{"formula": "Sn₂GeS₃Se₃", "sg": "No. 156", "case": "chlorine substitutional on selenium (Cl_Se) (site 2 of 3), 1 in 12", "xc": "SCAN+rVV10", "remark": "doubtful: the cell isn't fully relaxed", "energy of substitution [eV]": -1.20}
{"formula": "Ag₄Al₃", "sg": "No. 146", "case": "neutral missing silver atom (v_Ag) (site 1 of 2), 28-atom cell, Ag-rich", "xc": "PET-OMat-S (machine-learned potential)", "energy of formation [eV]": 0.57}
{"formula": "BeCd₂SeTe₂", "sg": "No. 44", "xc": "r²SCAN+D3(BJ)", "computed bandgap energy [eV]": 1.34}
{"formula": "RbNbCl₆", "sg": "No. 166", "case": "sulfur substitutional on chlorine (S_Cl), 1 in 24", "xc": "PET-OMat-S (machine-learned potential)", "energy of substitution [eV]": 2.51}
{"formula": "Nb₅W₂", "sg": "No. 139", "case": "(100) slab, 6.4 Å film", "xc": "HISS", "DOS near E_F (about ±0.2 eV) [states/eV per atom]": 0.864}
{"formula": "Hf2ZrV2Se10", "sg": "C2/m", "case": "sheet, 1 layer", "xc": "BEEF-vdW", "workfunction [eV]": 5.80}
{"formula": "Hf2NbCN2", "sg": "I4mm", "case": "(100) surface, 9.5 Å film", "xc": "r2SCAN meta-GGA", "workfunction [eV]": 3.32}
{"formula": "Sr₅Au₂O₈", "sg": "No. 139", "xc": "r2SCAN meta-GGA", "mean atomic volume [Å³ per atom]": 15.1, "lab value": "Sr5Au2O8 (F222): volume 14.97 Å³/atom (diffraction)"}